DFT-HSE06 gives K2H2Se in C2/c a calculated band gap of 4.49 eV. DFT-r2SCAN predicts that RuCo2La8 in C2/m has a volume-specific absorption cross-section σ_abs/V of a small sphere in H₂O (400–700 nm) of 16 μm²/μm³ and a volume-specific absorption cross-section σ_abs/V of a small sphere in H₂O (700–1350 nm) of 4.3 μm²/μm³. DFT-r2SCAN gives InZn4Ni5 in P4/mmm a Ni 3d partial density of states at the Fermi level per eV per Ni atom of 0.73, a Zn 3d partial density of states at the Fermi level per eV per Zn atom of 0.012, an In 5s partial density of states at the Fermi level per eV per In atom of 0.051 and an In 5p partial density of states at the Fermi level per eV per In atom of 0.30. DFT-r2SCAN gives Zn2Pt2Hf in Fddd a colour parameter L* of 78, a color coordinate a* of 0.00, a CIELAB b* of 3 and a C*ab of 3. DFT-r2SCAN gives LaRhC2 in Amm2 a mean ε2 over 800–2500 nm (interband only, no Drude term) of 5.1. r2SCAN+U predicts that Ac2CeK3O6 in C2/m has a density-of-states mass of conduction electrons of 0.38 m_e, an effective conduction band density of states (300 K) of 5.9e+18 cm^-3, an energy of the next same-spin conduction band above the lowest conduction band of 0.70 eV, an energy distance to the bottom of the conduction band of opposite spin of 0.02 eV, a valence-band density-of-states effective mass of 19 m_e and a valence-band effective DOS at 300 K of 2e+21 cm^-3. DFT-r2SCAN gives Ba2HgSn in Fm-3m a shear modulus G of 18.8 GPa, an E-modulus of 46.1 GPa, a Poisson's ratio of 0.22, a theoretical density of 6.55 g/cc, a bulk modulus of elasticity of 27.9 GPa and an elastic anisotropy index Aᵁ of 0.02. r2SCAN+rVV10 predicts that TcK2Br6 in Fm-3m has an EFG Vzz (K) of 0.00 ×10²¹ V/m², an EFG Vzz (Tc) of -0.029 ×10²¹ V/m², a (Vxx − Vyy)/Vzz at the Tc site of 0.00, a Tc quadrupolar coupling magnitude of 0.091 MHz, a maximum technetium nuclear quadrupole resonance (NQR) frequency of 0.015 MHz and an EFG Vzz (Br) of 30.4 ×10²¹ V/m². DFT-r2SCAN gives AlZnTi in P-6m2 a DOS(EF) of 0.39 per eV per atom. DFT-r2SCAN predicts that La2Ag5Al5 in Pmmm has a ⟨V_Bader⟩(La) of 22.9 Å3, a ⟨V_Bader⟩(Ag) of 22.8 Å3 and a ⟨V_Bader⟩(Al) of 16.0 Å3. DFT-r2SCAN gives Ba5B3O9F in Pnma a volume per atom of 16.2 A^3/atom. Experiment gives it a volume of 16.12 Å³/atom (293 K, diffraction). r2SCAN+rVV10 predicts that ordered Ba2NI0.5Br0.5 in R-3m has an energy separation between the two highest valence bands of 0.01 eV.